Simulation summary

tetragonal Ti2NbWN2 in P4mm, #99 / DFT-HSE06 / calculated band gap Eg 0.0 eV
tetragonal CaIrCoSi2 in I-4m2, #119 / AM05 / N(E) within ~0.2 eV of EF 0.345 states/eV per atom
monoclinic Li2InAlSe3S in Cm, #8 / PET-MAD-S 1.6 (machine-learned potential) / V/N 24 A^3/atom
powellite (CaMoO4), ε_biax = +3% in the (110) plane, all other strains zero / DFT-HSE06 / calculated direct gap Eg,dir 4.861 eV [measured: unstrained CaMoO4 (I41/a): band gap 4.76 eV (single crystal, optical absorption edge)]
orthorhombic HfTiGe in Ima2, #46 / PET-OMat-S (machine-learned potential) / Hill-averaged shear modulus GH 85.71 GPa / polycrystalline Young's modulus (Hill) 210.8 GPa / highest zone-center phonon frequency of the computed cell 287.4 cm-1 / excess enthalpy over a mechanical mixture of I4/mcm Hf2Ge and I4/mcm Ti2Ge 24.32 meV/atom / Poisson's ratio (Voigt–Reuss–Hill average) 0.230 / longitudinal wave speed cL in a polycrystal 5.153 km s⁻¹
orthorhombic CsNaMg2SbAs in Imm2, #44 / DFT-r2SCAN / me* 0.18 mₑ
CaInVF6 in P312 / SevenNet-l3i5 (machine-learned potential) (remark: without LO-TO splitting) / highest phonon wavenumber at q = 0 (without LO–TO splitting) 464 cm-1
monoclinic ScNbO4 in C2/m, #12, +0.8% (001) biaxial strain / MACE-MPA-0 (machine-learned potential) / energy relative to the unstrained structure 1.690 meV/atom / mean in-plane stress (negative in compression) 2.340 GPa
orthorhombic In2Al3As3Sb2 in Imm2, #44 / SevenNet-0 (machine-learned potential) / θD^el 220.4 K
orthorhombic Ti3Mn in Immm, #71, under an applied pressure of 6 GPa / DFT-PBEsol (remark: without LO-TO splitting) / highest phonon wavenumber at q = 0 (without LO–TO splitting) 290 cm-1
CoPS in Pmn21, +2% uniaxial strain along [100] / revTPSS / V/N 13 A^3/atom
tetragonal VGeS4 in I4_1md, #109 / DFT (LDA) / N(E) within ~0.4 eV of EF 0.491 states/eV per atom / highest zone-center phonon frequency of the computed cell 433.4 cm-1